{"compound": "InGaBi2", "space_group": "R-3m", "method": "PBE", "average volume per atom [Å3/atom]": 29.3}
{"compound": "MnFe₂", "space_group": "Fmmm, No. 69", "method": "PBEsol", "average volume per atom [Å3/atom]": 10.7}
{"compound": "GeBi₂SeTe₃", "space_group": "Imm2, No. 44", "method": "PBE", "average volume per atom [Å3/atom]": 34.7}
{"compound": "NaCl-type lithium iodide", "lab value": "volume = 27.00 Å³/atom (diffraction)", "method": "LDA", "average volume per atom [Å3/atom]": 24.5}
{"compound": "ordered In₀.₅Ga₀.₅As", "space_group": "P3m1, No. 156", "method": "RPBE", "average volume per atom [Å3/atom]": 27.5}
{"compound": "Ge₅C₃", "space_group": "Amm2, No. 38", "system": "external pressure of 10 GPa", "method": "GFN1-xTB (tight binding)", "remark": "doubtful: it relaxed to a cell whose proportions differ from the given one's by over 8%", "average volume per atom [Å3/atom]": 14.7}
{"compound": "TaNb₂N₃", "space_group": "Amm2, No. 38", "system": "-2% axial strain in the [100] direction", "method": "PBE", "average volume per atom [Å3/atom]": 10.6}
{"compound": "CaMg₂Sb₂", "space_group": "P3̄m1, No. 164", "lab value": "volume = 28.51 Å³/atom (diffraction)", "method": "PBEsol", "average volume per atom [Å3/atom]": 27.9}
{"compound": "Mg2Mn2SSeTe2", "space_group": "P4mm", "method": "rev-vdW-DF2", "remark": "not the ground state", "average volume per atom [Å3/atom]": 22.0}
{"compound": "ruthenium tetroxide (RuO₄)", "space_group": "C2/c, No. 15", "method": "rev-vdW-DF2", "average volume per atom [Å3/atom]": 15.3}
{"compound": "ordered Hg₀.₅Zn₀.₅Se", "space_group": "P3m1, No. 156", "system": "external pressure of 3 GPa", "method": "PBEsol", "average volume per atom [Å3/atom]": 24.4}
{"compound": "matlockite-type BaFI", "lab value": "volume = 28.74 Å³/atom (diffraction)", "method": "PBEsol+D3(BJ)", "average volume per atom [Å3/atom]": 26.8}
{"compound": "Y₂PbZrO₆", "space_group": "R32, No. 155", "method": "MACE-MPA-0 (machine-learned potential)", "average volume per atom [Å3/atom]": 15.3}
{"compound": "Cd₂Sn", "space_group": "P6₃/mmc, No. 194", "system": "external pressure of 6 GPa", "method": "PET-OMat-S (machine-learned potential)", "average volume per atom [Å3/atom]": 22.6}
{"compound": "NbMnCoAl", "space_group": "F4̄3m, No. 216", "system": "under biaxial strain of -1.5% in the (001) plane", "method": "PW91", "average volume per atom [Å3/atom]": 12.9}
{"compound": "TlInV₂O₆", "space_group": "R3, No. 146", "method": "PBEsol", "average volume per atom [Å3/atom]": 23.6}
{"compound": "ordered Cd₀.₅Zn₀.₅F₂", "space_group": "I4₁/a, No. 88", "method": "PET-OMat-S (machine-learned potential)", "average volume per atom [Å3/atom]": 13.2}
{"compound": "Au₃InSb", "space_group": "P2/m, No. 10", "system": "-3% axial strain in the [001] direction", "method": "PBEsol", "average volume per atom [Å3/atom]": 21.4}
{"compound": "silica (SiO₂)", "space_group": "Fddd, No. 70", "lab value": "SiO2 (P3221): volume = 12.55 Å³/atom (diffraction)", "method": "BLYP", "average volume per atom [Å3/atom]": 14.4}
{"compound": "ordered Si₀.₅Sn₀.₅", "space_group": "P6₃mc, No. 186", "method": "GFN1-xTB (tight binding)", "average volume per atom [Å3/atom]": 27.5}
{"compound": "iron (Fe)", "space_group": "Im3̄m, No. 229", "lab value": "volume = 11.73 Å³/atom (diffraction)", "method": "WC", "average volume per atom [Å3/atom]": 11.0}
{"compound": "half-Heusler ScNiSb", "space_group": "F4̄3m, No. 216", "method": "PBE", "average volume per atom [Å3/atom]": 19.1}
{"compound": "ordered CuIn₀.₅Al₀.₅Te₂", "space_group": "I4̄, No. 82", "system": "-1.2% axial strain in the [110] direction", "method": "PBEsol", "average volume per atom [Å3/atom]": 28.0}
{"compound": "HfW₃Se₈", "space_group": "P1, No. 1", "method": "MACE-MPA-0 (machine-learned potential)", "average volume per atom [Å3/atom]": 20.3}
{"compound": "GaP", "space_group": "R-3m", "lab value": "GaP (F-43m): volume = 20.24 Å³/atom (diffraction)", "method": "PBEsol", "average volume per atom [Å3/atom]": 20.7}
{"compound": "ScPb₂TaO₆", "space_group": "P4/mmm, No. 123", "system": "Pmmm initial structure", "method": "WC", "average volume per atom [Å3/atom]": 13.3}
{"compound": "ordered NaMg₀.₅Zn₀.₅As", "space_group": "P4̄m2, No. 115", "system": "under biaxial strain of -2% in the (001) plane", "method": "PBEsol", "average volume per atom [Å3/atom]": 20.5}
{"compound": "lutetium tantalate (LuTaO₄)", "space_group": "P4̄m2, No. 115", "system": "external pressure of 3 GPa", "lab value": "LuTaO4 (P2/c) at ambient pressure: volume = 11.92 Å³/atom (diffraction)", "method": "LDA", "average volume per atom [Å3/atom]": 10.6}
{"compound": "Ir₂CoNi₅Si₈", "space_group": "Pm, No. 6", "method": "GFN1-xTB (tight binding)", "remark": "doubtful: it relaxed to a cell whose proportions differ from the given one's by over 8%", "average volume per atom [Å3/atom]": 14.0}
{"compound": "YBaPI₂", "space_group": "P6̄m2, No. 187", "system": "external pressure of 6 GPa", "method": "rVV10", "average volume per atom [Å3/atom]": 37.1}
{"compound": "AlN", "space_group": "Fm-3m", "lab value": "AlN (P63mc): volume = 10.43 Å³/atom (diffraction)", "method": "PBE+D3", "average volume per atom [Å3/atom]": 8.3}
{"compound": "Li₂Ni₁₂As₇", "space_group": "P6̄, No. 174", "method": "PBE", "average volume per atom [Å3/atom]": 13.3}